1. Sn3Si2 (Imm2): PET-OMAD-S (machine-learned potential) GH 24.39 GPa, E_Hill 63.42 GPa, ν_VRH 0.300, empirically estimated Vickers hardness 3.683 GPa, aggregate compressional wave velocity VP 4.175 km s⁻¹, shear sound speed (polycrystalline) 2.231 km s⁻¹
2. Pb5GeSe6 (P-62m): PET-OMat-S (machine-learned potential) GH 16.01 GPa, E_Hill 42.94 GPa, highest Γ-point phonon frequency of the simulation cell 154.3 cm-1, ν_VRH 0.341, aggregate compressional wave velocity VP 2.961 km s⁻¹, shear sound speed (polycrystalline) 1.455 km s⁻¹
3. CuAlGe (F-43m): PET-MAD-S 1.6 (machine-learned potential) GH 44.94 GPa, E_Hill 117.0 GPa, single-crystal elastic constant C11 140.7 GPa, single-crystal elastic constant C12 77.05 GPa, single-crystal elastic constant C44 56.67 GPa, ν_VRH 0.302
4. Al2Ga3NP4 (C2): MACE-MPA-0+D3(BJ) (machine-learned potential) GH 45.65 GPa, E_Hill 118.8 GPa, highest Γ-point phonon frequency of the simulation cell 554.1 cm-1, ΔE_mix vs. I-4 Al5NP4 and I-4 Ga5NP4 -16.71 meV per atom, ν_VRH 0.301, empirically estimated Vickers hardness 6.893 GPa
5. K2PdS2 (Pbam): PET-OMAD-S (machine-learned potential) GH 16.20 GPa, E_Hill 41.98 GPa, ν_VRH 0.296, aggregate compressional wave velocity VP 4.018 km s⁻¹, shear sound speed (polycrystalline) 2.163 km s⁻¹, elastic-constant Debye temperature TD 249.7 K
6. La9Ga4 (I4/m): SevenNet-l3i5 (machine-learned potential) GH 7.73 GPa, E_Hill 21.29 GPa, single-crystal elastic constant C11 37.33 GPa, single-crystal elastic constant C12 28.55 GPa, single-crystal elastic constant C13 21.64 GPa, single-crystal elastic constant C33 40.83 GPa
7. gallium monosulfide (Cm): HSE06+D3(BJ) GH 26.41 GPa, E_Hill 65.31 GPa, ν_VRH 0.237
8. chalcopyrite silver gallium disulfide: DFT (PBEsol) GH 21.90 GPa, E_Hill 59.69 GPa, single-crystal elastic constant C11 94.23 GPa, single-crystal elastic constant C12 65.17 GPa, single-crystal elastic constant C13 62.70 GPa, single-crystal elastic constant C33 85.57 GPa [expt.: shear modulus = 19 GPa, Young's modulus = 52 GPa, C11 = 87.9 GPa (tetragonal, single crystal, 298 K), C12 = 56 GPa (average of published measurements), C13 = 59.6 GPa (average of published measurements), C33 = 75.8 GPa (chalcopyrite, Brillouin scattering)]